[r2SCAN meta-GGA] LaCa7 in P-6m2, biaxially strained by -3% in the (0001) plane: mean atomic volume = 40 Å³/atom
[PET-OMAD-S (machine-learned potential)] Zn3S2Se in I-4m2, biaxially strained by -1% in the (001) plane: mean atomic volume = 20 Å³/atom
[DFT (PBE)] Al2CuCo in P4/mmm: cell parameter a = 2.893 Å, unit-cell parameter c = 5.974 Å, density ρ = 5.860 g/cm^3, mean NN distance = 2.505 Å, minimum first-shell coordination distance d_min of Al = 2.476 Å, distance from aluminum to the furthest atom in its first coordination sphere = 3.183 Å
[DFT (PBEsol)] Cd2SeTe in P-4m2: elastic constant C33 = 56.30 GPa, elastic constant C44 = 20.22 GPa, Poisson's ratio (Hill) = 0.358, polycrystalline longitudinal elastic wave velocity vl = 3.382 km s⁻¹, speed of sound (shear waves, polycrystal) = 1.589 km s⁻¹, Debye temperature from elastic constants = 169.3 K
[r2SCAN meta-GGA] B2 AlCo: cell parameter a = 2.821 Å, density ρ = 6.354 g/cm^3, mean NN distance = 2.443 Å, minimum first-shell coordination distance d_min of Al = 2.443 Å, distance from aluminum to the furthest atom in its first coordination sphere = 2.443 Å [lab value: a = 2.86 Å, density = 6.04 g/cm³ (cubic, theoretical density)]
[DFT (PBE)] FePO4 in Cmcm: theoretical band-gap energy = 0.0 eV
[GLLB-SC] TaNbO5 in Cm, -1.5% biaxial strain in the (001) plane: theoretical band-gap energy = 5.4 eV
[DFT (PBEsol)] VTaSe5 in I4mm, under 6 GPa: N(E) within ~0.2 eV of EF = 0.572 states/eV per atom